| crystal | space group | system | theory | theoretical E_gap [eV] | lab value |
|---|---|---|---|---|---|
| H₄Si₅C₂O₈ | I4̄, No. 82 | - | HSE | 7.07 | - |
| K3SrV3O3H9F23 | P3 | start: r²SCAN | GW (G₀W₀@r2SCAN) | 8.18 | - |
| YPt4In | Cmc21 | - | r²SCAN | 0.00 | - |
| Ag3F8 | P21/c | - | HSE | 2.37 | - |
| Ge2Si3Se5 | C2/m | - | r2SCAN+rVV10 | 0.00 | - |
| Al(N₃)₃ (aluminum azide) | Pm3̄m, No. 221 | - | GW (G₀W₀@HSE06) | 7.23 | - |
| Be₂SiC₂ | P4̄m2, No. 115 | - | HSE | 1.54 | - |
| Cu₂Ga₂TaSe₅ | C2/m, No. 12 | - | r2SCAN+rVV10 | 0.00 | - |
| Sr₂Ga₄Al₂O₁₁ | R3̄c, No. 167 | - | r2SCANh | 4.78 | - |
| Li₂PtS₃ | P3̄1m, No. 162 | - | r2SCANh | 1.68 | - |
| SnS (tin monosulfide) | P2₁3, No. 198 | - | HSE | 2.11 | SnS (alpha-SnS, orthorhombic Pnma): band gap = 1.05 eV |
| Al2O3 | Cmc21 | - | HSE | 6.06 | Al2O3 (hR10, R-3c): band gap = 8.7 eV (ceramic, >99% purity) |
| Cd₄Ta₂O₉ | P3̄c1, No. 165 | - | an optimally tuned hybrid with spin-orbit coupling | 4.39 | - |
| Na₄MnO₄ | Fmm2, No. 42 | - | r2SCAN+U | 1.20 | - |
| LiMnO2 | Pmmn | - | HSE | 3.47 | - |
| SiSeF₈ | P3̄, No. 147 | - | r2SCAN+rVV10 | 5.90 | - |